When Co2NiAl (space group P4/mmm) is calculated with DFT-r2SCAN, the magnetic moment per atom is 0.79 μB/atom.

When 1T-TiS2 (space group P-3m1) is calculated with GFN1-xTB (tight binding) (remark: doubtful: it relaxed to a cell whose proportions differ from the given one's by over 8%), the density of states within about 0.2 eV of the Fermi energy is 1.670 states/eV per atom and the mean carrier speed at the Fermi energy is 0.512 10⁵ m/s.

We ran HSEsol on KIF6 (space group R-3m) and found that its calculated band gap is 5.01 eV.

We ran r2SCAN-L on PtGe2 (space group Pnnm) and found that its V/N is 18.1 Å3/atom. Experimentally, it has a volume of 17.39 Å³/atom (diffraction).

When CuAgIrBr6 (space group R3) (+1.2% (0001) biaxial strain) is calculated with DFT (LDA), the density of states within about 0.2 eV of the Fermi energy is 1.033 states/eV per atom.

We ran DFT-r2SCAN on perovskite MgGeO3 (space group Pnma) and found that its ΔHf is -2.30 eV atom⁻¹. Measurements on MgGeO3 (phase not stated) find a formation enthalpy of -1208.3 kJ/mol, or -2.5046 eV/atom (298 K).

When CaCuAuGeS4 (space group C2) is calculated with PET-OMAD-S+D3(BJ) (machine-learned potential), the ΔHf is -0.78 eV atom⁻¹.

When COSe (space group R3m) (fixed COS cell) is calculated with rVV10, the elastic stiffness c13 is 5.67 GPa, the elastic stiffness c33 is 75.85 GPa, the elastic stiffness c44 is 4.48 GPa and the Poisson's ratio (Hill) is 0.299.

When Pb2Zn2SeTe3 (space group P3m1) is calculated with DFT (LDA), the CBM effective mass is 0.10 m0.

When Sb2Ga2Se3Te3 (space group P2/m) (+1.8% shear strain between [010] and [100]) is calculated with HSE06+D3(BJ), the density of states within about 0.2 eV of the Fermi energy is 0.286 states/eV per atom.

We ran DFT-HSE06 on RuCoCuAl (space group P4mm) (shear strain of +3% between the [001] and [110] directions) (remark: doubtful: the cells may be in different spin or electronic states, so their differences needn't come from the stated change) and found that its magnetic moment per atom is 0.64 μB/atom.

We ran DFT-PBEsol on VCrPt6 (space group P4/mmm) ((001) plane strained biaxially by +1.5%, remaining dimensions unchanged) and found that its density of states within about 0.2 eV of the Fermi energy is 0.994 states/eV per atom, its spin polarization near the Fermi level is 54.59 %, its highest spin magnetic moment among all atomic sites is 3.068 μB, its energy relative to the unstrained structure is 11.55 meV atom⁻¹ and its mean in-plane normal stress in the tension-positive convention is 8.134 GPa.

We ran PET-OMat-S (machine-learned potential) on Ga5NAs3Bi (space group R3m) and found that its elastic stiffness c44 is 22.25 GPa, its Poisson's ratio (Hill) is 0.365, its vL (polycrystal) is 3.644 km/s, its transverse elastic wave velocity in the polycrystal is 1.680 km/s and its θD from elastic constants is 198.1 K.

When Mg3Hg4STe6 (space group R3m) is calculated with DFT-r2SCAN, the unit-cell edge length a is 4.548 angstrom, the unit-cell edge length c is 77.71 angstrom, the D_calc is 5.987 g/cm^3 and the average nearest-neighbor distance is 2.761 angstrom.

We ran AM05 on CrPSiO (space group Pmc2_1) (+−+− spin arrangement) and found that its calculated band gap is 0.00 eV.

We ran PET-OMat-S (machine-learned potential) on MnP-type PdSn and found that its V/N is 19.9 Å3/atom. When it is measured, the volume is 18.74 Å³/atom (diffraction).

We ran MS2 on MgZrO3 (space group P4mm) (remark: doubtful) and found that its directional harmonic mean hole mass ⟨1/mh*⟩⁻¹ is 1.610 m0.

When CO2 phase III (under 6 GPa) is calculated with r2SCAN+D3(BJ), the CBM effective mass is 1.15 m0.

We ran DFT-PBEsol on Ti6Fe2Co3Ir (space group I4mm) (-1.5% biaxial strain in the (110) plane) and found that its V/N is 12.8 Å3/atom.

When LiVIrAl (space group F-43m) is calculated with DFT-r2SCAN, the V/N is 13.2 Å3/atom.

When ZrSnSe2Te2 (space group P-3m1) is calculated with LDA (VWN), the density of states within about 0.2 eV of the Fermi energy is 0.318 states/eV per atom.

We ran PBEsol+D3 on InGaZnO4 (space group R3m) ((10-10) plane strained biaxially by +1.5%, remaining dimensions unchanged) and found that its CBM effective mass is 0.17 m0. Measurements on unstrained InGaZnO4 (amorphous) find an electron mass of 0.34 m_e.

When ScNbO4 (space group Cmmm) (under uniaxial strain of +1.6% in the [100] direction) is calculated with DFT-HSE06, the CBM effective mass is 0.83 m0.

When F (space group Cmce) (under 4 GPa) is calculated with rVV10, the calculated lowest direct band-gap energy E_dir is 2.411 eV.